Calculated properties

Crystal & Symmetry & System & Method & Calculated smallest valence-to-conduction band gap at the same k-point [eV] & measured \\
\hline
B3 In2 N5 & Fmm2, No. 42 & - & HSE06@PBE & 3.696 & - \\
Ge1 N4 Si1 Sn1 & Pm, No. 6 & under biaxial strain of -1.5% in the (100) plane & PBE0@PBE & 3.456 & - \\
GeSn5N8 & Pm & - & PBEsol & 0.272 & - \\
Ge1 N4 Si2 & Cc, No. 9 & uniaxial strain ∥ [010]: +1%, transverse dimensions constant & PBE & 3.190 & - \\
Ca1 Li2 O4 Si1 & I-42m, No. 121 & - & r²SCAN+rVV10 & 6.678 & - \\
Cs1 In1 Se1 Te1 & Pmm2, No. 25 & keeping the CsBiSeTe lattice & PBE0 & 1.582 & - \\
cubic BaZrO3 & - & +2.4% [001] uniaxial strain & PBEsol & 3.256 & unstrained BaZrO3 (cubic perovskite, Pm-3m): smallest direct gap 4.89 eV (UV-visible transmittance) \\
Sn4S2TeSe & Pm & - & LDA & 0.656 & - \\